Calculated properties

Within optB86b-vdW, Hf3Fe2In in #123 (remark: doubtful: it includes the strain energy of another functional's geometry) is found to have a formation energy from the elements of -0.30 eV per atom.
Within DFT-PBEsol, Ti3Ga in #221 is found to have a formation energy from the elements of -0.34 eV per atom.
In the lab, CdTiO3 (R-3) shows a formation enthalpy of -1231 kJ/mol (298 K, Barin's thermochemical tables). ilmenite CdTiO3 in R-3 was studied in DFT-PBEsol (remark: doubtful: two programs disagree under PBEsol), where its formation energy from the elements equals -2.37 eV per atom.
MgHfPt2Sb2 in I-42d was studied in PET-MAD-S 1.6 (machine-learned potential), where its formation energy from the elements equals -0.92 eV per atom.